- CsAuO in Cmcm: PBE (remark: doubtful: it includes the strain energy of another functional's geometry) formation energy -0.81 eV/atom
- ZnGeN2 in R3m, under 6 GPa: PET-OMAD-S+D3(BJ) (machine-learned potential) cell volume per atom 10.9 Å3/atom [experiment: ZnGeN2 (Pna21) at ambient pressure: volume 11.40 Å³/atom (diffraction)]
- Li3In in Pm-3m: PBE (remark: without LO-TO splitting) highest phonon wavenumber at q = 0 (without LO–TO splitting) 356 1/cm
- GaAs, +1.5% (001) biaxial strain: SevenNet-0 (machine-learned potential) (remark: without LO-TO splitting) highest phonon wavenumber at q = 0 (without LO–TO splitting) 215 1/cm [experiment: unstrained GaAs (F-43m): highest zone-centre phonon 269.1 cm⁻¹ (polycrystal, 295 K, micro-Raman)]
- ordered SnS0.5Se0.5 in Pmn21, under 4 GPa: GW (G0W0@PBE) computed energy band gap 0.74 eV
- PbSiPAs in R3m: r2SCAN D(E) averaged from about 0.2 eV below to about 0.2 eV above E_F 0.294 states/eV per atom, mean carrier speed at the Fermi energy 10.23 10⁵ m/s
- LaYCu2Sb4 in P4mm, uniaxial strain ∥ [100]: +1.2%: r2SCAN cell parameter along the c axis 10.24 angstrom, mass density 7.254 g cm⁻³, avg. NN distance r_NN 2.902 angstrom, shortest Y nearest-neighbour distance 3.210 angstrom, d_max from Y to its first coordination shell 3.307 angstrom, average transverse strain -0.407 %
- CsCl-type InBi: PBEsol mass density 9.522 g cm⁻³, avg. NN distance r_NN 3.323 angstrom, cell length a 3.837 angstrom, closest interatomic contact involving bismuth 3.323 angstrom
- B1 ScN: PBEsol+SOC D(E) averaged from about 0.2 eV below to about 0.2 eV above E_F 0.030 states/eV per atom
- ordered Mg0.5Zn0.5SiO3 in C2/c: SevenNet-0 (machine-learned potential) cell volume per atom 14.4 Å3/atom
- In3Cu5O4 in Cm: rSCAN (remark: doubtful) D(E) averaged from about 0.4 eV below to about 0.4 eV above E_F 0.179 states/eV per atom
- Na4PNF2 in P3m1, under 6 GPa: LAK D(E) averaged from about 0.2 eV below to about 0.2 eV above E_F 0.154 states/eV per atom
- Ca2GeO4 in P21/c, at the lattice parameters of Ca2SiO4: PBEsol polycrystalline shear modulus in the Voigt-Reuss-Hill approximation 37.87 GPa, modulus of elasticity (Hill average) 101.3 GPa, Poisson's ratio (Voigt–Reuss–Hill average) 0.337, polycrystalline longitudinal sound velocity 6.318 km s⁻¹, transverse acoustic velocity v_T in polycrystalline form 3.132 km s⁻¹
- orthorhombic tridymite (SiO2) in C2221, uniaxial strain ∥ [010]: +1%: PBE (remark: doubtful) hole effective mass (harmonic mean over directions) 2.671 m0
- ordered Cd0.5Zn0.5S in P3m1, under 6 GPa: r2SCAN+SOC conduction-band effective mass 0.19 m0
- Li2AuSb in F-43m: PBEsol computed energy band gap 0.00 eV
- rock-salt ZrN in Fm-3m, +3% biaxial strain in the (001) plane, other dimensions held: PBEsol (remark: without LO-TO splitting) highest phonon wavenumber at q = 0 (without LO–TO splitting) 490 1/cm
- In2GaSb3 in P3m1: PBE elastic stiffness constant C44 19.01 GPa
- HfNb2VC4 in R3m: LDA D(E) averaged from about 0.2 eV below to about 0.2 eV above E_F 0.416 states/eV per atom
- ordered Cd0.5Hg0.5S in P-4m2: r2SCAN+D3(BJ) polycrystalline shear modulus in the Voigt-Reuss-Hill approximation 15.08 GPa, modulus of elasticity (Hill average) 41.85 GPa, elastic stiffness constant C11 88.94 GPa, elastic stiffness constant C12 41.43 GPa, elastic stiffness constant C13 56.72 GPa
- Ta2Nb3CN4 in Amm2: PBEsol D(E) averaged from about 0.2 eV below to about 0.2 eV above E_F 0.328 states/eV per atom
- Li4NbZn3O8 in R-3m: PBEsol cell volume per atom 9.4 Å3/atom
- SnS2 in P42/nmc: PBE+D3(BJ) (remark: without LO-TO splitting) highest phonon wavenumber at q = 0 (without LO–TO splitting) 373 1/cm [experiment: SnS2 (P-3m1): highest zone-centre phonon 339 cm⁻¹ (single crystal, room-temperature far-infrared reflectivity)]
- HfTiS4 in P-4m2, at 4 GPa: PBE cell length a 4.261 angstrom, cell parameter along the c axis 6.187 angstrom, mass density 5.241 g cm⁻³, avg. NN distance r_NN 2.466 angstrom, shortest Hf nearest-neighbour distance 2.496 angstrom, d_max from Hf to its first coordination shell 2.496 angstrom